Li2BaSnS4 (I-42m): theory against experiment

Band gap
- calculated, DD-r2SCANH with spin-orbit coupling: 4.33 eV
- calculated, r2SCAN+rVV10: 2.89 eV
- calculated, G0W0 with spin-orbit coupling: 4.35 eV
- calculated, r²SCAN: 2.93 eV
- calculated, mBJ: 3.44 eV
- calculated, TASK: 3.55 eV
- calculated, HSE: 3.58 eV
- calculated, r2SCANh: 3.60 eV
- calculated, GGA-PBE: 2.42 eV
- calculated, DD-RSH-CAM with spin-orbit coupling: 4.45 eV
- calculated, vdW-DF-cx: 2.39 eV
- measured: 3.07 eV (powder)

Density
- calculated, GGA-PBE: 3.4 g/cm³
- calculated, vdW-DF-cx: 3.55 g/cm³
- calculated, r2SCAN+rVV10: 3.51 g/cm³
- calculated, r2SCANh: 3.46 g/cm³
- calculated, r²SCAN: 3.45 g/cm³
- measured: 3.52 g/cm³ (tetragonal, calculated from X-ray cell)